Simulation summary

Task: estimate the DFT (LDA) result for wurtzite-derived magnesium germanium nitride (biaxially strained by -1% in the (001) plane).
Answer: volume 11.3 Å³ per atom

Task: estimate the GFN1-xTB (tight binding) result for B6N5As in R32 (at 4.5 GPa).
Answer: hole mass (harmonic mean over directions) 0.737 m_e

Q: What does PET-MAD-S 1.6 (machine-learned potential) give for RuCuAl4 in P21/m, No. 11 (-3% [001] uniaxial strain)?
A: The volume is 15.9 Å³ per atom.

Task: estimate the revPBE result for ordered Hf0.25Zr0.75S2 in I-42m, No. 121 (under 0.5 GPa).
Answer: hole mass (harmonic mean over directions) 0.469 m_e

Q: What does PBE+D3(BJ) give for CrBr2 in P-1 (+1% biaxial strain in the (001) plane)?
A: The lattice constant a is 3.604 Å, the lattice constant b is 3.928 Å, the lattice constant c is 6.148 Å, the density is 4.517 g/cm³, the mean distance to the nearest neighbour is 2.522 Å and the shortest distance from Cr to its first shell of neighbours is 2.522 Å.
Experiment gives unstrained CrBr2 (monoclinic, C2/m) a density of 4.356 g/cm³ (directly observed density).

Q: What does PBE0@PBE give for niobia in I4/mmm, No. 139?
A: The calculated band gap is 3.57 eV.
Measurements on Nb2O5 (amorphous) find a band gap of 3.4 eV.

Q: What does DFT (PBEsol) give for niobium indium carbide MAX phase?
A: The volume is 15.4 Å³ per atom.

Task: estimate the PET-MAD-S 1.6 (machine-learned potential) result for Tl2SrPbI6 in C2/m, No. 12 (biaxially strained by -3% in the (001) plane).
Answer: volume 41.4 Å³ per atom

Q: What does DFT (PBEsol) give for PbSnSTe in R3m (-1.5% biaxial strain in the (0001) plane)?
A: The volume is 27.8 Å³ per atom.

Q: What does PET-OMat-S (machine-learned potential) give for barium selenide in P63/mmc, No. 194 (relaxed at 0.5 GPa from wurtzite)?
A: The shear modulus (Hill average) is 7.27 GPa, the Young's modulus (Hill average) is 20.12 GPa and the enthalpy relative to the rocksalt structure is 135.9 meV/atom.

Task: estimate the PBE+SOC result for GaAlO3 in R32 (-2.4% biaxial strain in the (10-10) plane).
Answer: energy relative to the unstrained cell 14.03 meV/atom and mean in-plane stress, positive in tension -10.22 GPa

Task: estimate the PBE+U result for Ba2TiVO6 in C2/c, No. 15.
Answer: volume 13.1 Å³ per atom

Q: What does PET-OMAD-S (machine-learned potential) give for Sr2NbWO6 in P4/m (at 4 GPa)?
A: The volume is 12.5 Å³ per atom.

Q: What does MACE-MPA-0 (machine-learned potential) give for Fe5Co2 in Fmmm, No. 69 (biaxially strained by +0.8% in the (001) plane)?
A: The energy relative to the unstrained cell is 1.839 meV/atom and the mean in-plane stress, positive in tension is 3.088 GPa.

Q: What does DFT (LDA) give for FeIrNi2 in Fm-3m, No. 225 (remark: doubtful: a missing or small moment may come from starting with too little spin, or none)?
A: The volume is 11.1 Å³ per atom.

Q: What does DFT (PBE) give for Tm2Y2Fe13B4 in Cmmm, No. 65?
A: The formation energy is -0.03 eV per atom.

Q: What does HSE06@PBE give for sulphur in P3121, No. 152 ((11-20) biaxial strain, ε_∥ = +2.4%, ε_⊥ = 0)?
A: The calculated smallest direct gap is 2.808 eV.

Q: What does DFT (r2SCAN) give for high quartz (silicon dioxide) ((0001) biaxial strain, ε_∥ = +2.4%, ε_⊥ = 0)?
A: The calculated smallest direct gap is 6.274 eV.
Experimentally, unstrained SiO2 (P42/mnm) has an optical gap of 8.75 eV (single crystal, 290 K, optical absorption threshold).

Task: estimate the DFT (r2SCAN) result for ordered InSbSe1.5Te1.5 in Imm2, No. 44 (-2% [001] uniaxial strain).
Answer: longest distance from Te to its first shell of neighbours 3.287 Å and mean transverse strain 0.650 %

Q: What does MACE-MPA-0 (machine-learned potential) give for NbP in I41md (-1% biaxial strain in the (001) plane)?
A: The lowest optical phonon at the zone centre (negative if imaginary) is 143.9 cm⁻¹.

Task: estimate the PBE+D2 result for β-silicon nitride (initial structure: P63/m) (remark: doubtful: it includes the strain energy of another functional's geometry).
Answer: energy relative to the P31c structure -7.38 meV/atom

Q: What does PBE+D3(BJ) give for Bi8Te9 in R-3m, No. 166 ((0001) biaxial strain, ε_∥ = +2.25%, ε_⊥ = 0)?
A: The energy relative to the unstrained cell is 9.596 meV/atom and the mean in-plane stress, positive in tension is 1.935 GPa.

Task: estimate the PET-OMat-S (machine-learned potential) result for K5CuSe3 in P-62m.
Answer: volume 36.4 Å³ per atom

Q: What does B3LYP give for Sn2Si5Ge7 in Imm2, No. 44 (Imm2 configuration, 48% heteroatomic pairs)?
A: The calculated band gap is 1.39 eV.

Task: estimate the DFT (LDA) result for C5SiN8 in I-4, No. 82.
Answer: calculated smallest direct gap 1.127 eV

Task: estimate the PET-OMAD-S+D3(BJ) (machine-learned potential) result for antifluorite lithium sulphide.
Answer: bulk modulus 45 GPa
Measurements on it find a bulk modulus of 52 GPa.

Task: estimate the DFT (LDA) result for Pb3HfNb2O9 in Cmmm, No. 65.
Answer: volume 13.3 Å³ per atom

Q: What does DFT (PBEsol) give for LaYAl2O6 in I-42m, No. 121 (biaxially strained by +0.8% in the (001) plane)?
A: The volume is 10.5 Å³ per atom.

Task: estimate the DFT (PBE) result for Co4GaGe3 in Pmc21, No. 26 (under 3 GPa).
Answer: lattice constant a 3.780 Å, lattice constant b 11.13 Å, lattice constant c 4.954 Å, density 8.335 g/cm³, mean distance to the nearest neighbour 2.382 Å and shortest distance from Ga to its first shell of neighbours 2.391 Å

Q: What does SevenNet-0 (machine-learned potential) give for Nb4Co7Cu in P2/m (+1.5% uniaxial strain along [001], other dimensions held)?
A: The energy relative to the unstrained cell is 2.249 meV/atom and the uniaxial stress, positive in tension is 3.659 GPa.

Task: estimate the DFT (LDA) result for GaAl2B2N5 in Cm (+2% uniaxial strain along [001]) (remark: doubtful).
Answer: hole mass (harmonic mean over directions) 0.798 m_e

Q: What does DFT (PBE) give for BaSrLaRuO6 in R3, No. 146 (biaxially strained by -1.5% in the (0001) plane)?
A: The largest spin moment on one atom is 1.544 μB, the energy relative to the unstrained cell is 4.628 meV/atom and the mean in-plane stress, positive in tension is -3.050 GPa.